{"compound": "CsCl-type NiGa", "method": "PET-OMAD-S (machine-learned potential)", "remark": "without LO-TO splitting", "highest-frequency Γ mode without LO–TO splitting [cm^-1]": 209}
{"compound": "CdO", "space_group": "Fm-3m", "system": "+1.5% biaxial strain in the (111) plane", "method": "DFT (PBEsol)", "remark": "without LO-TO splitting", "highest-frequency Γ mode without LO–TO splitting [cm^-1]": 244, "experiment": "unstrained CdO (rocksalt, Fm-3m): highest zone-centre phonon 262 cm⁻¹ (infrared measurements)"}
{"compound": "Li2AgGe", "space_group": "F-43m", "method": "DFT-LDA", "remark": "without LO-TO splitting", "highest-frequency Γ mode without LO–TO splitting [cm^-1]": 386}
{"compound": "rock-salt magnesium oxide", "system": "(001) in-plane biaxial strain of -2.4%", "method": "DFT (PBEsol)", "remark": "without LO-TO splitting", "highest-frequency Γ mode without LO–TO splitting [cm^-1]": 461, "experiment": "unstrained MgO (rocksalt, Fm-3m): highest zone-centre phonon 396.5 cm⁻¹ (single crystal, 295 K, infrared reflectance)"}
{"compound": "3R-copper aluminum oxide", "method": "PET-OMAD-S (machine-learned potential)", "remark": "without LO-TO splitting", "highest-frequency Γ mode without LO–TO splitting [cm^-1]": 746, "experiment": "highest zone-centre phonon 767 cm⁻¹ (delafossite, powder, Raman spectroscopy)"}
{"compound": "LiGa", "space_group": "Fd-3m", "system": "-3% biaxial strain in the (001) plane, other dimensions held", "method": "DFT (PBE)", "remark": "without LO-TO splitting", "highest-frequency Γ mode without LO–TO splitting [cm^-1]": 373}
{"compound": "LiIrIn2", "space_group": "Fm-3m, #225", "method": "PET-OMAD-S (machine-learned potential)", "remark": "without LO-TO splitting", "highest-frequency Γ mode without LO–TO splitting [cm^-1]": 319}
{"compound": "zinc-blende cadmium telluride", "space_group": "F-43m, #216", "system": "(001) in-plane biaxial strain of -2%", "method": "PET-MAD-S 1.6 (machine-learned potential)", "remark": "without LO-TO splitting", "highest-frequency Γ mode without LO–TO splitting [cm^-1]": 142, "experiment": "unstrained CdTe (F-43m): highest zone-centre phonon 141 cm⁻¹ (Raman scattering)"}